compound	space group	system	experimental value	theory	remark	result
manganese disilicide (MnSi2)	P6422	-	-	PBEsol+DMFT	-	largest persistent d-electron local moment in the paramagnet 0.664 μB; largest instantaneous d-shell moment m_inst 1.923 μB; quasiparticle mass enhancement 1.804
CdAlNO	Pmc21	-	-	r2SCAN+D3(BJ)-ATM	-	electron band mass 0.24 m₀
calcite (calcium carbonate)	-	-	volume = 12.25 Å³/atom (295 K, diffraction)	MACE-MPA-0 (machine-learned potential)	-	average volume per atom 12.6 Å3/atom
GaSb	R-3m	-2% uniaxial strain along [0001]	unstrained GaSb (phase not stated): band gap = 0.7 eV (single crystal, 298 K, E0 transition, optical measurement)	HSE12s	-	theoretical electronic band gap 0.53 eV
CaAuRuSi2	I-4m2	-	-	DFT-r2SCAN	without LO-TO splitting	highest optical phonon frequency at Γ 439 cm⁻¹
zinc telluride (ZnTe)	P6422	+1.2% biaxial strain in the (11-20) plane	-	WC	-	energy difference ΔE with respect to the unstrained lattice 2.515 meV atom⁻¹; average in-plane stress (σ_xx + σ_yy)/2 (tensile > 0) 1.316 GPa
RbAg2YCl6	R-3	-	-	DFT-PBEsol	-	total (electronic + ionic) dielectric constant 7.4
Ca2SeH2	P-3m1	-	-	r2SCAN+D4	-	average volume per atom 18.5 Å3/atom